Computed values

Bi6Ti3WO18 in P1, #1
functional: DFT-r2SCAN
depth of the self-trapped electron's level: 0.94 eV
electron self-trapping energy: 0.28 eV
depth of the level of an electron self-trapped on Ti: 0.00 eV

Sr3Ta4O12F2 in R-3m, #166
functional: an optimally tuned hybrid with spin-orbit coupling
calculated band gap: 5.57 eV

TbPo in Fm-3m, #225
functional: r2SCAN+rVV10
remark: 4f moments left out
net moment: 0.00 μB per atom

SrTi7Al24 in P4/mmm
functional: DFT-r2SCAN
calculated band gap: 0.00 eV

BaAu2O4 in I41/a
functional: r2SCAN+U
net moment: 0.00 μB per atom

Gd3MgN in Pm-3m, #221
functional: r2SCAN+rVV10
largest atomic moment: 7.05 μB
magnetisation: 2.23 T
size of the spin polarisation at Fermi level: 38 %
lead of parallel spins over the best other order: 9 meV per magnetic atom

ScSiSe3 in P-31m, #162
functional: DFT-HSE06
calculated band gap: 2.03 eV

lithium zirconium nitride (Li2ZrN2) in P-3m1, #164, (0001) slab
functional: r2SCAN+rVV10
ionization potential: 2.49 eV

Cr2Mn3Ga in P-3m1, #164, (10-10) slab
functional: DFT-r2SCAN
surface energy: 1.69 J/m²

Hf4TaOs5 in P4/mmm, #123
functional: DFT-r2SCAN
shear modulus: 122 GPa
Young's modulus: 314 GPa

ZnTeF6 in R-3, #148
functional: r2SCAN+rVV10
density: 4.69 g/cm³
energy above competing phases: 106 meV/atom
cohesive energy: 3.48 eV/atom

CuSbS3 in R-3, #148
functional: HSE06+D3
energy of formation: -0.22 eV per atom

zinc-blende gallium monophosphide in F-43m, #216, (110) slab, atoms: as cut
functional: band alignment in G0W0 (on r2SCAN's bands)
ionisation energy by G0W0: 5.88 eV
electron affinity by G0W0: 3.48 eV
experiment: ionisation energy = 6.01 eV ((110) face), electron affinity = 3.74 eV ((110) face, photoemission ionisation energy less the band gap)

Pd4Zn in R-3m, #166
functional: r2SCAN+rVV10
shear modulus: 61 GPa
Young's modulus: 165 GPa

InNbO4 in P2/c
functional: PBE0
volume: 12.0 Å³ per atom
experiment: volume = 11.96 Å³/atom (diffraction)

YFeGe2O7 in C2/m, #12
functional: r2SCAN+U
energy of formation: -2.36 eV per atom

Al2BiP in I-42d, #122, start: r²SCAN
functional: G0W0 from r2SCAN
least direct gap by G0W0 from r2SCAN: 1.67 eV
excess of the least direct gap over the band gap by G0W0 from r2SCAN: 0.00 eV

yttrium aluminium monoclinic (Y4Al2O9) in P2_1/c, #14
functional: DFT-r2SCAN
electronic permittivity by r2SCAN: 3.43

ZrFe3 in P6_3/mmc, #194
functional: DFT-r2SCAN
mean energy of a set of vacancies: 2.26 eV

molybdenum digermanide (MoGe2) in Pnma, #62, dilute limit of Cu doping
functional: DFT-r2SCAN
heat of solution of Cu: 1.58 eV
heat of solution of Cu at saturation: 1.58 eV
change of volume by one atom of Cu: -1.7 Å³

Sr2Ca(BO3)2 in C2/m
functional: DFT-r2SCAN
depth of the self-trapped electron's level: 2.29 eV
electron self-trapping energy: 0.43 eV
depth of the level of an electron self-trapped on B: 2.29 eV

Fe2(C2H10N2)(SO4)2F2·2H2O in P-1
functional: r2SCAN+rVV10
energy of formation: -1.07 eV per atom

Sc4ZnGa12 in Im-3m, #229
functional: DFT-r2SCAN
net moment: 0.00 μB per atom

Hf2Rh5Sn in Pbam, #55
functional: DFT-r2SCAN
shear modulus: 100 GPa
Young's modulus: 261 GPa

GaAl3P4 in P-43m, (100) surface
functional: DFT-r2SCAN
adsorption energy of NH3 by r2SCAN: -1.39 eV

V5Ru6Ge in P2/m
functional: DFT-r2SCAN
energy of formation: -0.36 eV per atom

AgIn2AlAs2Te2 in P-4m2
functional: r2SCAN+rVV10
volume: 29.1 Å³ per atom

KCaFe4P4 in P4/mmm, #123
functional: DFT-PBEsol
density: 4.54 g/cm³
energy above competing phases: 11 meV/atom
states at Fermi level: 0.49 per eV per atom

Y3SnN2 in P6_3/mmc, #194
functional: DFT-r2SCAN
shear modulus: 77 GPa
Young's modulus: 189 GPa

ilmenite-type NiMnO3, neutral vacancy on the O sublattice, O-rich
functional: r2SCAN+U
defect formation energy: 3.50 eV

Fe2Pd6Cu in Fmmm, #69
functional: DFT-r2SCAN
energy of formation: -0.16 eV per atom

Fe3Si2O8 in P21/c
functional: DFT-HSE06
energy of formation: -2.23 eV per atom